ilmenite zinc tin trioxide, +3.6% [0001] uniaxial strain, lateral dimensions fixed / HISS / theoretical band gap 4.53 eV; vs lab value: unstrained ZnSnO3 (R-3): band gap 3.7 eV (powder, optical absorption)